Computed values

1. fcc NpH2: vdW-DF2 (remark: not the ground state) mean atomic volume 13.3 Å³/atom
2. Al7P4As3 (space group R3): r2SCAN meta-GGA mean atomic volume 21.5 Å³/atom
3. Fe (space group Fm-3m): DFT (PBEsol) (remark: doubtful) mean atomic volume 9.9 Å³/atom [measured: volume 11.58 Å³/atom (diffraction)]
4. RuCo3V4 (space group Im-3m): r2SCAN meta-GGA mean atomic volume 12.4 Å³/atom
5. In2Ag2SO3 (space group Pm): SevenNet-l3i5 (machine-learned potential) mean atomic volume 16.5 Å³/atom
6. ZnMgCdS3 (space group Pm): PET-OMAD-S (machine-learned potential) mean atomic volume 22.1 Å³/atom
7. ZrAg5 (space group P4/mmm): EAM (force field) mean atomic volume 18.2 Å³/atom
8. K2InGaTe4 (space group I-4): SevenNet-0 (machine-learned potential) mean atomic volume 39.8 Å³/atom